First-principles data

tetragonal Hf$_{3}$VFe$_{4}$ (P4/mmm) by DFT-PBEsol => magnetic moment 0.12 μB/atom
trigonal SrFeCr$_{2}$O$_{8}$ (P$\bar{3}$m1) by DFT-r2SCAN => magnetic moment 0.33 μB/atom
cubic Fe$_{11}$Si$_{5}$ (Pm$\bar{3}$m) by HISS => magnetic moment 1.85 μB/atom
rhombohedral Zr$_{4}$CrN$_{5}$ (R$\bar{3}$m) by DFT-r2SCAN => magnetic moment 0.23 μB/atom
MnRh2Sb (I4/mmm) by DFT (LDA) => magnetic moment 1.01 μB/atom
rhombohedral Li$_{2}$ReO$_{3}$ (R$\bar{3}$c) by DFT (LDA) (remark: not the ground state) => magnetic moment 0.00 μB/atom
orthorhombic CoCd$_{2}$ (Fddd) by DFT-r2SCAN => magnetic moment 0.48 μB/atom
trigonal FeNi$_{2}$ (P$\bar{3}$m1) by LDA (VWN) => magnetic moment 1.18 μB/atom; vs experiment: FeNi2 (alloy, Fm-3m): saturation moment per atom = 1.444 μB (2 K, SQUID)
tetragonal WFeNi$_{6}$ (P4/mmm) by DFT-PBEsol => magnetic moment 0.57 μB/atom
trigonal SnMnCrO$_{6}$ (P312) by DFT-HSE06 => magnetic moment 0.56 μB/atom
tetragonal UAsTe (P4/nmm) by DFT-HSE06 => magnetic moment 0.73 μB/atom; vs experiment: UAsTe (I4/mmm): saturation moment per atom = 0.43 μB (magnetization)
Pt4Ni5 (I4/mmm) by DFT-r2SCAN => magnetic moment 0.63 μB/atom
tetragonal SrNiMnGe$_{2}$ (I$\bar{4}$m2), -1.5% biaxial strain in the (110) plane by DFT-PBEsol => magnetic moment 0.54 μB/atom
tetragonal CoPt$_{2}$Pd (P4/mmm), spins up-up-down-down by WC => magnetic moment 0.00 μB/atom
hexagonal W$_{3}$VSe$_{8}$ (P$\bar{6}$m2), +1.6% biaxial strain in the (10-10) plane, other dimensions held by rev-vdW-DF2 => magnetic moment 0.07 μB/atom
stannite-type CuMn$_{2}$InSe$_{4}$ by DFT-HSE06 => magnetic moment 0.00 μB/atom
orthorhombic Ni$_{2}$Cu$_{3}$ (Immm), +1% biaxial strain in the (100) plane by SCAN+rVV10 => magnetic moment 0.16 μB/atom
MnFe2MgN (P4/mmm) by DFT (LDA) => magnetic moment 0.55 μB/atom
tetragonal AgNi$_{2}$VS$_{4}$ (P$\bar{4}$2m) by DFT-r2SCAN => magnetic moment 0.25 μB/atom
cubic TiCo$_{7}$ (Fm$\bar{3}$m) by TPSS (remark: doubtful) => magnetic moment 1.21 μB/atom
trigonal PbMn$_{2}$F$_{6}$ (P$\bar{3}$1m), spins ferromagnetic by DFT-HSE06 => magnetic moment 1.11 μB/atom
Zn3PrBi2 (P-3m1), +2.4% biaxial strain in the (0001) plane by DFT-PBEsol => magnetic moment 0.42 μB/atom
tetragonal CrCo$_{2}$Ni$_{9}$ (P4/mmm) by DFT-PBEsol => magnetic moment 0.77 μB/atom
trigonal Pt$_{2}$PdMn$_{3}$ (P3m1), spins ferromagnetic by rev-vdW-DF2 => magnetic moment 1.55 μB/atom